Calculated properties

When β-Ge3N4 (space group P63/m) is calculated with PBE0@PBE, the calculated band gap is 4.60 eV. We ran r2SCAN meta-GGA on hexagonal gallium mononitride ((0001)-plane biaxial strain: +2%, cell clamped out of plane) and found that its calculated band gap is 2.06 eV. When unstrained GaN (P63mc) is measured, the band gap is 3.45 eV (298 K, direct). When tetragonal I1 Mg1 S2 Sc1 (space group No. 119) (fixed MgScSe2I cell) is calculated with GW (G0W0 from PBE), the calculated band gap is 3.36 eV. When tetragonal ordered SrZr0.5Ti0.5O3 (space group No. 123) (P4/mmm configuration, 67% heteroatomic pairs) is calculated with DFT (PBE), the calculated band gap is 2.43 eV. We ran PBE0@PBE on tetragonal Cd2 S2 Se1 Zn1 (space group No. 119) ((001)-plane biaxial strain: +1%, cell clamped out of plane) and found that its calculated band gap is 2.67 eV. We ran DFT (PBE) on NaCl-type holmium monobismuthide (applied [110]–[001] shear of +1.5%) and found that its calculated band gap is 0.00 eV. Experiment gives unstrained HoBi (Fm-3m) a band gap of 0 eV (metallic, no gap). We ran HSE06@PBE on CdZn3Se4 (space group Pmm2) (+2.4% biaxial strain in the (100) plane) and found that its calculated band gap is 1.49 eV. In the lab, CdZn3Se4 (alloy, F-43m) shows a band gap of 2.46 eV (film, 15 K, photoluminescence). When Y2ScGaN4 (space group Cm) (on the lattice of Y2ScInN4) is calculated with r2SCAN meta-GGA (remark: doubtful: a control may not isolate what it is meant to, or may not be quite as described), the calculated band gap is 1.37 eV. We ran DFT (PBEsol) on monoclinic ordered ZnTe0.25Se0.25S0.5 (space group No. 8) and found that its calculated band gap is 0.86 eV. When tetragonal lanthanum oxide chloride (space group No. 129) (+3% (100) biaxial strain) is calculated with PBEsol+D3(BJ), the calculated band gap is 4.08 eV. When tetragonal Mo1 N2 Ti1 (space group No. 123) is calculated with optB86b-vdW, the calculated band gap is 0.00 eV. We ran HSE06@PBE on GaP (space group R-3m) (+3.6% biaxial strain in the (0001) plane, other dimensions held) and found that its calculated band gap is 1.46 eV. As measured, unstrained GaP (cubic, F-43m) has a band gap of 2.26 eV (300 K).